First-principles data

LaFe3O6 (lanthanum iron oxide) (P3m1, trigonal) / AM05 (remark: not the ground state) / average DOS within approximately ±0.2 eV of the Fermi level: 0.411 states/eV per atom / near-E_F spin polarization: 9.41 % / largest local spin magnetic moment μ_spin: 3.598 Bohr magnetons
Nb3WS4Se4, sheet, +1% uniaxial strain in its plane, at right angles to a shortest lattice vector / GFN1-xTB (tight binding) / average DOS within approximately ±0.2 eV of the Fermi level: 0.848 states/eV per atom / strain energy: 0.584 meV atom⁻¹ / σ_2D (uniaxial, tensile positive): 0.525 N/m
CrNbS4 (chromium niobium sulfide) (P-6m2, hexagonal) / PBE (remark: doubtful) / average DOS within approximately ±0.2 eV of the Fermi level: 0.480 states/eV per atom
Cd2TeSe, atomically thin sheet / PBE / average DOS within approximately ±0.2 eV of the Fermi level: 0.230 states/eV per atom
ZrNbN2 (zirconium niobium nitride) (P4/mmm, tetragonal), -4.5% (001) biaxial strain / r2SCAN / average DOS within approximately ±0.2 eV of the Fermi level: 0.340 states/eV per atom / mean Fermi velocity ⟨v_F⟩: 9.774 10⁵ m/s
NiCu2Al intermetallic (Cmmm, orthorhombic), +3% (010) biaxial strain / PBE / average DOS within approximately ±0.2 eV of the Fermi level: 0.541 states/eV per atom / mean Fermi velocity ⟨v_F⟩: 4.686 10⁵ m/s / strain energy: 2.917 meV atom⁻¹ / average in-plane normal stress (+ tensile, − compressive): 0.545 GPa
Ta3Mo3ZnGe (tantalum molybdenum zinc germanide) (R3, rhombohedral), under uniaxial strain of +1.6% in the [0001] direction / PBE / average DOS within approximately ±0.2 eV of the Fermi level: 0.816 states/eV per atom / strain energy: 2.616 meV atom⁻¹ / longitudinal stress in uniaxial tension (+) or compression (−): 3.184 GPa
La2NiCuSb4 (P-4m2) / PBEsol / average DOS within approximately ±0.2 eV of the Fermi level: 0.426 states/eV per atom
ThAu intermetallic (Cmcm, orthorhombic) / r2SCAN / average DOS within approximately ±0.2 eV of the Fermi level: 1.011 states/eV per atom / mean Fermi velocity ⟨v_F⟩: 3.384 10⁵ m/s / VRH shear modulus G: 23.55 GPa / E_VRH: 65.37 GPa / ν_H: 0.388 / aggregate compressional wave velocity V_P: 3.070 km s⁻¹
CrNiAs (chromium nickel arsenide) (P-62m, hexagonal), under biaxial strain of -3.6% in the (0001) plane, other dimensions fixed / LAK / average DOS within approximately ±0.2 eV of the Fermi level: 0.281 states/eV per atom / near-E_F spin polarization: 1.03 % / largest local spin magnetic moment μ_spin: 3.271 Bohr magnetons [observed: unstrained CrNiAs (P-62m): ordered moment = 1.25 μB (powder, for Cr, neutron diffraction)]
Ir2Cu3Al3 intermetallic (C2/m, monoclinic) / WC / average DOS within approximately ±0.2 eV of the Fermi level: 0.305 states/eV per atom
InAl intermetallic (Cmmm, orthorhombic) / PBE / average DOS within approximately ±0.2 eV of the Fermi level: 0.465 states/eV per atom / mean Fermi velocity ⟨v_F⟩: 14.47 10⁵ m/s
Sb2B3As5 (Fmm2), at 0.5 GPa / PBE / average DOS within approximately ±0.2 eV of the Fermi level: 0.423 states/eV per atom
MoReSe4 (molybdenum rhenium selenide) (P-6m2, hexagonal) / vdW-DF-cx / average DOS within approximately ±0.2 eV of the Fermi level: 0.616 states/eV per atom / near-E_F spin polarization: 21.02 % / largest local spin magnetic moment μ_spin: 0.412 Bohr magnetons
InGa2As2Sb (P3m1, trigonal), +1% (10-10) biaxial strain / PBE+D3 (remark: doubtful) / average DOS within approximately ±0.2 eV of the Fermi level: 0.025 states/eV per atom
Sn3Ge7 (tin germanide) (Cm, monoclinic) / optB88-vdW / average DOS within approximately ±0.2 eV of the Fermi level: 0.090 states/eV per atom